First-principles data

Compound; Symmetry; System; Functional; Remark; Result; measured
RuBe₃Cd₄Sn₈P₁₆; No. 82; -; r²SCAN; -; ΔHf -0.17 eV per atom; -
Al₂TeS₂; No. 109; -; an optimally tuned hybrid with spin-orbit coupling; -; computed bandgap 4.23 eV; -
magnesium wolframate (MgWO₄); No. 12; -; HSE; -; "computed smallest direct gap 5.93 eV; computed band gap with SOC 5.88 eV"; MgWO4 (P2/c): optical gap = 4.17 eV (at an unstated temperature, by ultraviolet–visible spectroscopy, on a sample made by solid-state reaction), band gap = 4.95 eV (77 K, excitation threshold of thermally stimulated luminescence)
CaSn(BO3)2; R-3; -; r²SCAN; -; "self-trapped hole level depth 2.01 eV; self-trapping energy EST of a hole 0.74 eV"; -
lanthanum fluoroselenide (LaSeF); No. 194; -; r²SCAN; -; net magnetic moment μ 0.00 μ_B/atom; -
chalcopyrite copper indium ditelluride; -; -; r²SCAN+rVV10; -; "elongation of the equilibrium morphology 1.12; degree of flatness of the equilibrium particle shape 1; Wulff area fraction of the main facet family 52 %; area-weighted mean surface energy from the Wulff construction 0.498 J/m2; nanoparticle formation energy (size 5 nm) -0.212 eV per atom; sphericity of the equilibrium crystal shape 0.92"; -
MgBeSi₂P₄; No. 82; -; r²SCAN+rVV10; -; "shear modulus 51 GPa; elastic modulus 129 GPa"; -
Sr₃Sn₅; No. 63; -; r²SCAN; -; "shear modulus 21 GPa; elastic modulus 52 GPa"; -
TiMoN₂(20-23) surface; No. 187; -; r²SCAN; -; γ_surf 2.55 J/m2; -
Zr₃AlO; No. 221; -; r²SCAN+rVV10; -; ΔHf -1.29 eV per atom; -
HfZr₂N₄(100) surface; No. 62; -; r²SCAN; -; γ_surf 1.44 J/m2; -
AgInS2; P-4m2; neutral Ag vacancy; r²SCAN+rVV10; -; change in total cell magnetization due to one vacancy 0.00 Bohr magnetons; -
AgAlO2; P63/mmc; -; r²SCAN+rVV10; -; atomic volume 10.9 Å³/atom; volume = 11.09 Å³/atom (diffraction)
Tm₂TiO₅; No. 62; oxygen vacancy; the study of a defect in HSE06 (with r²SCAN's lattice and size correction); 4f levels left out; energy distance from the anion vacancy's deepest charge transition level to the closer band edge with the HSE06 hybrid functional 1.53 eV; -
YNiSn; No. 62; -; r²SCAN+rVV10; -; "elongation of the equilibrium morphology 1.06; degree of flatness of the equilibrium particle shape 1.11; Wulff area fraction of the main facet family 32 %; area-weighted mean surface energy from the Wulff construction 1.47 J/m2; nanoparticle formation energy (size 5 nm) -0.501 eV per atom; sphericity of the equilibrium crystal shape 0.94"; -
6H-perovskite Ba₃MgSb₂O₉; -; -; r²SCAN+U, scaled to measurement; -; Eem(Mn²⁺) from r²SCAN+U 2.12 eV; -